Simulation summary

Calculations on yttrium indium aluminum nitride (YInAlN₃) [#4] with DFT-PBE yield a calculated E_gap of 1.94 eV.

With PET-OMAD-S (machine-learned potential), we obtain for Si1 Sn1 [#44] (remark: without LO-TO splitting) a highest optical phonon frequency at Γ of 412 1/cm.

Calculations on lithium tantalum oxide (LiTaO₃) [#127] with DFT-PBE yield a calculated E_g (direct) of 2.742 eV. In experiments on LiTaO3 (R3c), the smallest direct gap is 4.9 eV (298 K).

Calculations on Zr4Cu4HgGe [Cmmm] (+1% biaxial strain in the (010) plane) with DFT-PBEsol yield an a-axis lattice constant of 4.186 Å, a unit cell dimension b of 12.99 Å, a lattice constant c of 6.215 Å, a D_calc of 8.769 g/cm³, an average nearest-neighbor distance of 2.606 Å and a min. Zr–1NN distance of 2.753 Å.

Calculations on magnesium silver telluride (Mg₃Ag₂Te₄) [#215] with DFT-PBEsol yield a calculated E_g (direct) of 0.818 eV.

With PET-MAD-S 1.6 (machine-learned potential), we obtain for intermetallic Li₆Sn₅Al [#156] an E_f of -0.23 eV/atom.

With vdW-DF-cx, we obtain for TiCu [P-6m2] an E_f of 0.10 eV/atom. Experimentally, TiCu (P4/nmm) has a formation enthalpy of -22.25 kJ/mol, or -0.1153 eV/atom (calorimetry).

Calculations on TiGe2 [P6/mmm] with DFT-PBE (remark: doubtful) yield an electronic density of states at the Fermi level N(E_F) of 0.581 states/eV per atom.

Calculations on C1 In2 S1 [#160] (under biaxial strain of -2% in the (0001) plane) with PET-OMat-S (machine-learned potential) yield a mean atomic volume of 20.8 Å³ per atom.

Calculations on Ag2 Br1 Cl1 [#166] (under biaxial strain of +3% in the (0001) plane) with GFN1-xTB (tight binding) yield an E(ε) − E(0) of 2.833 meV atom⁻¹ and an average in-plane stress (σ_xx + σ_yy)/2 (tensile > 0) of 0.693 GPa.

With DFT-PBE, we obtain for hafnium titanium nitride (HfTi₃N₄) [#12] (under biaxial strain of +3% in the (001) plane) an electronic density of states near the Fermi level (within about 0.2 eV) of 0.471 states/eV per atom, an E(ε) − E(0) of 28.81 meV atom⁻¹ and an average in-plane stress (σ_xx + σ_yy)/2 (tensile > 0) of 14.44 GPa.

Calculations on Ni2CN [P4/mmm] with DFT-PBE yield an E_f of 0.84 eV/atom.